{"formula": "orthorhombic NbMo₂", "sg": "Fmmm", "xc": "PET-MAD-S 1.6 (machine-learned potential)", "Voigt–Reuss–Hill shear modulus [GPa]": 76.96, "modulus of elasticity (Hill average) [GPa]": 199.0, "Voigt-Reuss-Hill Poisson ratio ν_VRH": 0.293, "polycrystalline P-wave velocity [km/s]": 5.238, "transverse sound velocity v_t of the polycrystalline aggregate [km/s]": 2.833, "θ_D from elastic constants [K]": 370.2}
{"formula": "orthorhombic NbTiGe₂", "sg": "Pmmm", "xc": "PET-OMat-S (machine-learned potential)", "Voigt–Reuss–Hill shear modulus [GPa]": 49.59, "modulus of elasticity (Hill average) [GPa]": 132.3, "max. Γ phonon freq. (computed cell) [cm^-1]": 298.2, "Voigt-Reuss-Hill Poisson ratio ν_VRH": 0.335, "polycrystalline P-wave velocity [km/s]": 5.294, "transverse sound velocity v_t of the polycrystalline aggregate [km/s]": 2.640}
{"formula": "YSc2Al2As5", "sg": "R3m", "xc": "MACE-MPA-0 (machine-learned potential)", "Voigt–Reuss–Hill shear modulus [GPa]": 36.55, "modulus of elasticity (Hill average) [GPa]": 95.09, "C11 [GPa]": 128.8, "C12 [GPa]": 50.25, "C13 [GPa]": 54.35, "C33 [GPa]": 142.6}
{"formula": "cubic Mg₃GaN", "sg": "Pm3̄m", "xc": "PET-MAD-S 1.6 (machine-learned potential)", "Voigt–Reuss–Hill shear modulus [GPa]": 49.20, "modulus of elasticity (Hill average) [GPa]": 120.6, "C11 [GPa]": 115.9, "C12 [GPa]": 51.98, "C44 [GPa]": 65.72, "Voigt-Reuss-Hill Poisson ratio ν_VRH": 0.226}
{"formula": "tetragonal ordered ZnS₀.₅Se₀.₅", "sg": "P4̄m2", "xc": "Stillinger-Weber (force field)", "Voigt–Reuss–Hill shear modulus [GPa]": 35.23, "modulus of elasticity (Hill average) [GPa]": 92.76, "energy per atom referenced to the P3m1 structure [meV/atom]": -1.91}
{"formula": "hexagonal Li₃Bi", "sg": "P6₃/mmc", "xc": "GGA-PBEsol", "Voigt–Reuss–Hill shear modulus [GPa]": 21.42, "modulus of elasticity (Hill average) [GPa]": 49.78, "C11 [GPa]": 63.45, "C12 [GPa]": 12.77, "C13 [GPa]": 0.29}
{"formula": "hexagonal ordered Ta₀.₅Nb₀.₅C", "sg": "P6̄", "xc": "PET-OMAD-S (machine-learned potential)", "Voigt–Reuss–Hill shear modulus [GPa]": 120.7, "modulus of elasticity (Hill average) [GPa]": 314.6, "C11 [GPa]": 397.9, "C12 [GPa]": 216.6, "C13 [GPa]": 148.7, "C33 [GPa]": 586.9}
{"formula": "rhombohedral Nb₂FePt₃", "sg": "R3̄m", "xc": "MACE-MPA-0 (machine-learned potential)", "remark": "not the ground state", "Voigt–Reuss–Hill shear modulus [GPa]": 106.9, "modulus of elasticity (Hill average) [GPa]": 274.4, "C11 [GPa]": 370.1, "C12 [GPa]": 140.3, "C13 [GPa]": 131.2, "C33 [GPa]": 355.1}
{"formula": "monoclinic PdCo₂NiSi₈", "sg": "C2/m", "xc": "GFN1-xTB (tight binding)", "Voigt–Reuss–Hill shear modulus [GPa]": 25.74, "modulus of elasticity (Hill average) [GPa]": 72.36, "Voigt-Reuss-Hill Poisson ratio ν_VRH": 0.406, "polycrystalline P-wave velocity [km/s]": 5.825, "transverse sound velocity v_t of the polycrystalline aggregate [km/s]": 2.320, "θ_D from elastic constants [K]": 319.5}
{"formula": "B1 ZnO", "xc": "DFT-LDA", "Voigt–Reuss–Hill shear modulus [GPa]": 75.34, "modulus of elasticity (Hill average) [GPa]": 201.6, "C12 [GPa]": 168.0, "C44 [GPa]": 88.42, "transverse sound velocity v_t of the polycrystalline aggregate [km/s]": 3.243, "experimental value": "ZnO (P63mc): Young's modulus 120 GPa (303 K); ZnO (ZnO structure, P63mc): transverse speed of sound 2.8 km/s (polycrystal); ZnO (zincite, P63mc): shear modulus 46.3 GPa (single crystal, 298 K, constant electric field)"}
{"formula": "trigonal RuCoNiSi₆", "sg": "P3m1", "xc": "PET-OMat-S (machine-learned potential)", "Voigt–Reuss–Hill shear modulus [GPa]": 39.58, "modulus of elasticity (Hill average) [GPa]": 109.2, "C11 [GPa]": 194.6, "C12 [GPa]": 118.1, "C13 [GPa]": 130.2, "C33 [GPa]": 222.1}
{"formula": "Hf2TiN2O", "sg": "I4/mmm", "xc": "SevenNet-l3i5 (machine-learned potential)", "Voigt–Reuss–Hill shear modulus [GPa]": 83.50, "modulus of elasticity (Hill average) [GPa]": 224.9, "C11 [GPa]": 325.7, "C12 [GPa]": 209.6, "C13 [GPa]": 156.9, "C33 [GPa]": 525.0}
{"formula": "YAl2N3", "sg": "P-3m1", "xc": "GGA-PBE", "Voigt–Reuss–Hill shear modulus [GPa]": 115.0, "modulus of elasticity (Hill average) [GPa]": 289.6, "C11 [GPa]": 371.7, "C12 [GPa]": 132.0, "C13 [GPa]": 80.18}
{"formula": "trigonal ordered Mg₀.₇₅Zn₀.₂₅Se", "sg": "P3m1", "xc": "MACE-MPA-0+D3(BJ) (machine-learned potential)", "Voigt–Reuss–Hill shear modulus [GPa]": 18.21, "modulus of elasticity (Hill average) [GPa]": 48.98, "C11 [GPa]": 79.21, "C12 [GPa]": 44.04, "C13 [GPa]": 34.20, "C33 [GPa]": 90.74}
{"formula": "chalcopyrite MgSiN₂", "sg": "I4̄2d", "xc": "SevenNet-0 (machine-learned potential)", "Voigt–Reuss–Hill shear modulus [GPa]": 87.01, "modulus of elasticity (Hill average) [GPa]": 223.6, "C11 [GPa]": 280.4, "C12 [GPa]": 115.8, "C13 [GPa]": 148.8, "C33 [GPa]": 188.9, "experimental value": "MgSiN2 (Pna21): shear modulus 113 GPa (powder), Young's modulus 281 GPa (ceramic)"}
{"formula": "rhombohedral NbSnO₄", "sg": "R3̄m", "xc": "SevenNet-l3i5 (machine-learned potential)", "Voigt–Reuss–Hill shear modulus [GPa]": 66.92, "modulus of elasticity (Hill average) [GPa]": 171.2, "C11 [GPa]": 206.3, "C12 [GPa]": 55.63, "C13 [GPa]": 115.0, "C33 [GPa]": 185.7}